Calculated properties

Formula  Symmetry  Functional  Result  measured
NbS2Cl2  C2/m  vdW-DF3-opt2  a 6.226 Å; lattice parameter b 11.101 Å; cell length c 6.597 Å; unit-cell angle β 110.76 deg  a = 6.278, b = 11.091, c = 6.693 Å (crystal structure determination, on the paper's own axes)
orthorhombic heptachromium tricarbide  -  RPBE  a 4.532 Å; lattice parameter b 6.937 Å; cell length c 12.143 Å  a = 4.526, b = 7.01, c = 12.142 Å (diffraction, on the paper's own axes)